{"compound": "Bi₄PO₄Br", "space_group": "C2/m, no. 12", "system": "fixed Bi₄PO₄I cell", "method": "HSE", "theoretical energy gap [eV]": 0.91}
{"compound": "ZrPtS₂Se₂", "system": "2D sheet", "method": "GGA-PBEsol", "direction-averaged hole mass mh (harmonic mean) [mₑ]": 0.733}
{"compound": "SrSi6N8", "space_group": "Imm2", "lab value": "volume = 11.64 Å³/atom (diffraction)", "method": "PBEsol+D3(BJ)", "V/N [Å³ per atom]": 11.6}
{"compound": "Ru₂CuAl₆", "space_group": "C2/m, no. 12", "system": "shear strain of +1.5% between the [010] and [100] directions", "method": "GGA-PBEsol", "theoretical energy gap [eV]": 0.00}
{"compound": "ordered Hf₀.₅Zr₀.₅Cl₄", "space_group": "P2, no. 3", "method": "PET-MAD-S 1.6+D3(BJ) (machine-learned potential)", "ΔHf [eV per atom]": -2.16}
{"compound": "gamma'-MoC", "space_group": "P63/mmc", "lab value": "a = 2.932, c = 10.97 Å (γ', TiAs type, 298 K); MoC (hexagonal): density = 8.78 g/cm³", "method": "GGA-PBEsol", "ρ [g/cc]": 8.766, "average nearest-neighbour interatomic distance [Å]": 2.180, "unit-cell parameter a [Å]": 2.890, "unit-cell parameter c [Å]": 11.31, "average distance from the C site to its 6 nearest neighbors [Å]": 2.187}
{"compound": "AsNbO₄", "space_group": "Pmn2₁, no. 31", "method": "GGA-PBE", "me* [mₑ]": 1.70}
{"compound": "TiMoS2Se2", "space_group": "P3m1", "system": "+1.5% uniaxial strain along [11-20]", "method": "PBE+D3(BJ)", "remark": "doubtful: the average over energy may be far from the value at the Fermi level itself, and can even change the other way", "mean density of states in a window of roughly ±0.4 eV centred on EF [states/eV per atom]": 0.287}
{"compound": "ordered Ta₁.₅Nb₁.₅Ga₂", "space_group": "Amm2, no. 38", "method": "GGA-PBEsol", "V/N [Å³ per atom]": 16.4}
{"compound": "BiVN2F2", "space_group": "Cmmm", "system": "+2.25% shear strain between [001] and [100]", "method": "DFT-LDA", "magnetic moment per atom [Bohr magnetons per atom]": 0.16}
{"compound": "α-Cr", "lab value": "volume = 11.99 Å³/atom (diffraction)", "method": "DFT-LDA", "V/N [Å³ per atom]": 10.8}
{"compound": "In3SbAs2", "space_group": "P3m1", "method": "SevenNet-0 (machine-learned potential)", "ΔHf [eV per atom]": -0.18}
{"compound": "cubic K₂MnF₆", "system": "fixed Rb₂MnF₆ cell", "method": "GGA-PBEsol", "largest local magnetic moment (spin contribution) [Bohr magnetons]": 2.701}
{"compound": "NaBr2F", "space_group": "P4/mmm", "system": "at 0.5 GPa", "method": "DFT-LDA", "ΔV/V0 [%]": -1.648}
{"compound": "Li2TaNbO6", "space_group": "R-3", "system": "-3% biaxial strain in the (11-20) plane", "method": "optB88-vdW", "theoretical Eg (direct) [eV]": 2.932}
{"compound": "ordered Sc₀.₇₅Al₀.₂₅N", "space_group": "Pm, no. 6", "method": "HSE", "theoretical energy gap [eV]": 2.16}
{"compound": "ScTaO₄", "space_group": "I4̄m2, no. 119", "method": "GW (G0W0@PBE)", "theoretical Eg (direct) [eV]": 4.496}
{"compound": "Ag₂SeBr₆", "space_group": "Fm3̄m, no. 225", "method": "PBE+D3(BJ)", "ΔHf [eV per atom]": -0.17}
{"compound": "AgAlTe2", "space_group": "P-3m1", "system": "+1.5% biaxial strain in the (0001) plane", "lab value": "unstrained AgAlTe2 (I-42d): volume = 29.31 Å³/atom (diffraction)", "method": "GGA-PBE", "V/N [Å³ per atom]": 25.8}
{"compound": "ordered In₀.₃₇₅Ga₀.₆₂₅Se", "system": "2D sheet, in-plane strain: +1%, biaxial", "method": "GGA-PBE", "direction-averaged hole mass mh (harmonic mean) [mₑ]": 2.329, "total energy per atom referenced to zero strain [meV/atom]": 1.545, "mean in-plane 2D stress (positive = tensile) [N/m]": 0.699}
{"compound": "B₃NSb₂", "space_group": "P3m1, no. 156", "method": "GGA-PBE", "V/N [Å³ per atom]": 14.6}
{"compound": "B2 ScAg", "method": "SevenNet-l3i5 (machine-learned potential)", "arithmetic mean of the Voigt and Reuss shear moduli [GPa]": 19.21, "modulus of elasticity (Hill average) [GPa]": 52.77, "elastic stiffness constant C11 [GPa]": 83.94, "elastic stiffness constant C12 [GPa]": 62.32, "elastic stiffness constant C44 [GPa]": 28.21, "VRH Poisson's ratio": 0.373}
{"compound": "YInGaN₃", "space_group": "Imm2, no. 44", "system": "fixed YInAlN₃ cell", "method": "GGA-PBE", "theoretical Eg (direct) [eV]": 0.923}
{"compound": "GeTe", "space_group": "Pnma, no. 62", "method": "rVV10", "total energy with respect to the NaCl-type structure [meV/atom]": -5.41}
{"compound": "orthorhombic SiS₂", "lab value": "volume = 24.65 Å³/atom (diffraction)", "method": "PET-MAD-S 1.6+D3(BJ) (machine-learned potential)", "V/N [Å³ per atom]": 24.7}
{"compound": "ordered W₀.₇₅Mo₀.₂₅S₂", "space_group": "P6̄m2, no. 187", "system": "+2.4% (0001) biaxial strain", "method": "PBE+D3(BJ)", "unit-cell parameter a [Å]": 3.228, "unit-cell parameter c [Å]": 24.04, "ρ [g/cc]": 6.918, "average nearest-neighbour interatomic distance [Å]": 2.422, "min. Mo–1NN distance [Å]": 2.417, "first-shell Mo bond distance (max.) [Å]": 2.417}
{"compound": "CdIn", "space_group": "P6̄m2, no. 187", "method": "r²SCAN", "V/N [Å³ per atom]": 24.4}
{"compound": "ZnSe", "space_group": "P4/nmm", "system": "-3% biaxial strain in the (001) plane", "method": "revPBE+D3(BJ)", "total energy per atom referenced to zero strain [meV/atom]": 8.190, "average in-plane stress (tensile positive) [GPa]": -2.284}
{"compound": "Hg2SSe", "space_group": "P3m1", "method": "GGA-PBEsol", "ρ [g/cc]": 7.803, "average nearest-neighbour interatomic distance [Å]": 2.579, "unit-cell parameter a [Å]": 4.252, "unit-cell parameter c [Å]": 6.963, "average distance from the Hg site to its 4 nearest neighbors [Å]": 2.607}
{"compound": "ordered W₀.₅Mo₀.₅O₃", "space_group": "P4mm, no. 99", "method": "GGA-PBEsol", "remark": "without LO-TO splitting", "ω_max(Γ) [cm-1]": 1008}
{"compound": "GaAlNSb", "space_group": "R3m, no. 160", "method": "DFT-LDA", "remark": "doubtful", "mean density of states in a window of roughly ±0.2 eV centred on EF [states/eV per atom]": 0.240, "average band velocity magnitude at EF [10⁵ m/s]": 9.048}
{"compound": "In₃Ga₂N₂As₃", "space_group": "R3m, no. 160", "method": "revPBE+D3(BJ)", "remark": "doubtful: it includes the strain energy of another functional's geometry", "ΔHf [eV per atom]": 0.12}